alpha-molybdenum monoboride
functional: HSE06 hybrid DFT
calculated bandgap energy: 0.0 eV
expt.: band gap 0 eV (α, metallic, no gap)

selenious anhydride (P2$_{1}$2$_{1}$2$_{1}$, No. 19)
functional: DD-PBE0
calculated bandgap energy: 5.6 eV

RuTi$_{2}$ (I4/mmm, No. 139)
functional: HSE06 hybrid DFT
calculated bandgap energy: 0.0 eV

CsKAuSb (Ama2, No. 40)
functional: HSE06 hybrid DFT
calculated bandgap energy: 1.8 eV

I$_{3}$F (Cmc2$_{1}$, No. 36)
functional: HSE06+D3
calculated bandgap energy: 2.1 eV

Ta2VSiC4 (P3m1), on the lattice of Ta2NbSiC4
functional: HSE06 hybrid DFT
calculated bandgap energy: 0.0 eV

tetradymite-type Sb$_{2}$SeTe$_{2}$, pressurized to 2 GPa
functional: DFT-LDA
calculated bandgap energy: 0.0 eV
expt.: Sb2SeTe2 (R-3m) at ambient pressure: band gap 0.34 eV (296 K, optical transmission)

Lu$_{3}$ScS$_{3}$O$_{4}$ (Amm2, No. 38)
functional: r2SCAN meta-GGA
calculated bandgap energy: 2.2 eV

TaNbCu3Al3 (P4mm), +3% equibiaxial strain in (001), other strain components zero
functional: HSEsol
calculated bandgap energy: 0.0 eV

AlBN$_{2}$ (P$\bar{4}$m2, No. 115), [100], [001] shear strain component = +1.5%
functional: WC
calculated bandgap energy: 3.0 eV

silicon tetrahydride (C2/c, No. 15), pressurized to 8 GPa
functional: rVV10
calculated bandgap energy: 4.0 eV

ordered Mg$_{0.25}$Hg$_{0.5}$Zn$_{0.25}$S (I$\bar{4}$2m, No. 121)
functional: GLLB-SC
calculated bandgap energy: 1.9 eV

La$_{2}$GaAl$_{2}$Ge (P$\bar{6}$m2, No. 187)
functional: r2SCAN+SOC
calculated bandgap energy: 0.0 eV

ordered Sn$_{0.5}$Ge$_{0.5}$S$_{0.5}$Te$_{0.5}$ (Cm, No. 8)
functional: HSE06 hybrid DFT
calculated bandgap energy: 0.7 eV

Nb$_{4}$W (I4/m, No. 87), (001) in-plane biaxial strain of +1.5%
functional: HSE06 hybrid DFT
calculated bandgap energy: 0.0 eV

sodium cadmium orthophosphate (I$\bar{4}$, No. 82), (100) in-plane biaxial strain of -1.5%
functional: DFT (PBEsol)
calculated bandgap energy: 3.2 eV

3R-copper(I) gallium oxide, (10$\bar{1}$0) in-plane biaxial strain of -0.5%
functional: GW (G0W0 from PBEsol)
calculated bandgap energy: 2.2 eV
expt.: unstrained CuGaO2 (R-3m): band gap 2.55 eV (powder, optical absorption)

Sr3Bi2Se6 (R-3m), -1% uniaxial strain along [1-100]
functional: HISS
calculated bandgap energy: 1.5 eV

VAuAl (P6$_{3}$/mmc, No. 194)
functional: PBEsol+DMFT
remark: not the ground state
calculated bandgap energy: 0.0 eV

ordered Hg$_{0.6}$Zn$_{0.4}$Te (I$\bar{4}$m2, No. 119), uniaxial strain ε = -1.2% along [001]
functional: HSE06 hybrid DFT
calculated bandgap energy: 0.7 eV

Ru$_{3}$CuAl$_{4}$ (Pmmm, No. 47)
functional: DFT (PBEsol)
calculated bandgap energy: 0.0 eV

Y$_{2}$SSe$_{2}$ (Immm, No. 71), (100) in-plane biaxial strain of -1.5%
functional: HSE06 hybrid DFT
calculated bandgap energy: 1.9 eV

HfPt$_{2}$Se$_{6}$ (P$\bar{3}$m1, No. 164), pressurized to 8 GPa
functional: DFT-LDA
calculated bandgap energy: 0.0 eV

GaAl2Sb3 (Imm2)
functional: HSE06 hybrid DFT
calculated bandgap energy: 1.4 eV